Crystal  Space group  Case  expt.  Functional  Calculated Eg (direct) [eV]
Cd2STe  Pmn21  -  -  HSEsol  1.093
lead(IV) sulfide(001) slab  No. 58  slab thickness = 10.9 Å  -  HISS  1.124
Ba3ZnN2O(110) slab  No. 123  slab thickness = 11.5 Å  -  HSE  1.340
cesium magnesium tin telluride (Cs2MgSnTe4)  No. 121  (100)-oriented surface, slab thickness = 9.0 Å  -  HSE  2.430
CsLiMgS2  I-4m2  (100) surface, 8.3 Å film  -  GGA-PBEsol  3.081
wurtzite GaP  P63mc  (11-20) surface, 7.7 Å film  GaP (P63mc): band gap 2.19 eV (nanostructure, film, 10 K, photoluminescence excitation)  rVV10  1.933
dibarium trisilicate(001) slab  No. 14  slab thickness = 13.9 Å  -  HSEsol  2.641
beryllium zinc sulfide (BeZnS2)  No. 122  (110)-oriented surface, slab thickness = 3.6 Å  -  GGA-PBEsol  3.708
CdHg2SeO6(001) slab  No. 2  slab thickness = 13.9 Å  -  HSE  2.934
Sn4GeS5Se5  Cm  sheet, 2 layers  -  DFT-LDA  0.452
ZrICl  No. 12  2D slab, 1-layer  -  HISS  1.424
cesium sodium magnesium oxide (CsNaMgO2)  No. 15  (001)-oriented surface, slab thickness = 9.7 Å  -  SCAN+rVV10  1.941